Calculated properties

* CdSbO2Cl (P21/m): DFT-r2SCAN calculated smallest valence-to-conduction band gap at the same k-point 2.988 eV
* Fe2Pd8Ag (C2/m), (100) surface, 6.6 Å film: DFT-HSE06 density of states within about 0.2 eV of the Fermi energy 0.291 states/eV per atom, spin polarization near the Fermi level -33.58 %
* Ga5As3Te3 (Pmm2), Cd-on-Ga substitution (next to 3 As and 1 Te), 1 out of 15: r2SCAN+D3(BJ)-ATM density of states within about 0.4 eV of the Fermi energy 0.115 states/eV per atom
* Pd5Se(100) surface (C2/m), t_film = 15.4 Å: DFT-HSE06 density of states within about 0.2 eV of the Fermi energy 0.557 states/eV per atom
* ilmenite zinc metastannate(0001) surface, t_film = 14.0 Å: DFT-r2SCAN calculated smallest valence-to-conduction band gap at the same k-point 2.502 eV [expt.: bulk ZnSnO3 (R-3): optical gap 3.7 eV (at an unstated temperature, by optical absorption)]
* D019 Ti3In, Cd-on-Ti substitution, 1 out of 18: DFT-r2SCAN density of states within about 0.4 eV of the Fermi energy 1.124 states/eV per atom
* MgCoAs (Pnma), Zn-on-Mg substitution, 1 out of 8: DFT-HSE06 density of states within about 0.4 eV of the Fermi energy 0.196 states/eV per atom, spin polarization near the Fermi level 43.73 %, net spin magnetisation per cell 10.01 μB, maximum spin magnetic moment on a single atom 1.530 μB
* Ni3InAl2 (P4/mmm), (110) surface, 4.1 Å film: DFT-r2SCAN density of states within about 0.2 eV of the Fermi energy 0.746 states/eV per atom
* Cu4AuSn (C2): DFT (LDA) density of states within about 0.4 eV of the Fermi energy 0.272 states/eV per atom
* CaTi2O4 (Cmcm), Ta-on-Ti substitution, 1 out of 12: vdW-DF-cx (remark: doubtful: it includes the strain energy of another functional's geometry) energy of substitution 2.25 eV
* Ba2YAg3Bi4 (P-4m2), neutral Ba vacancy, 30-atom cell, from the pure elements: SevenNet-0 (machine-learned potential) (remark: doubtful: it relaxed to a cell whose proportions differ from the given one's by over 8%) formation energy 2.65 eV
* Mg6Pt2Ag(10-10) surface (P-3m1), t_film = 11.9 Å: DFT-PBEsol E_vac − EF 3.76 eV
* Ag5Al4 (I4/mmm), neutral Ag vacancy (next to 6 Ag and 6 Al), 27-atom cell, Al-rich: DFT-r2SCAN formation energy 0.53 eV
* rubidium manganese trichloride (Pm-3m), neutral Cl vacancy, 40-atom cell, chemical potentials of the pure elements: DFT (LDA) (remark: doubtful: it includes the strain energy of another functional's geometry) formation energy 3.80 eV
* K2BeO2 (P21/c): DFT-r2SCAN mean atomic volume 15.9 A^3/atom
* YNiBi (I-4m2), neutral Ni-on-Bi antisite, under +2% of biaxial strain in the (001) plane, 24-atom cell: DFT-PBEsol (remark: doubtful: the moment doesn't fit the electron count, so bands are partly filled on this k-mesh) net spin magnetisation per cell 0.834 μB, maximum spin magnetic moment on a single atom 0.429 μB